Crystal; Space group; Theory; Result; experiment
VSi2; #70; r2SCAN; bulk modulus 185 GPa; VSi2 (P6222): bulk modulus 167.2 GPa (single crystal, Hill average of measured single-crystal elastic constants)
La4GeSe2S; #74; r2SCAN+rVV10; formation energy -2.05 eV per atom; -
Ag3GaS3; #14; r2SCAN shifted to the HSE06 gap; "refractive index at long wavelengths 2.65; electronic permittivity 7.04; refractive index at 589 nm 2.91; birefringence at long wavelengths 0.157; birefringence at 589 nm 0.245; onset of direct absorption at 1 per μm 1.64 eV"; -
La3Bi; #221; r2SCAN+rVV10; "permittivity at 633 nm (ε1) -11; permittivity at 633 nm (ε2) 13"; -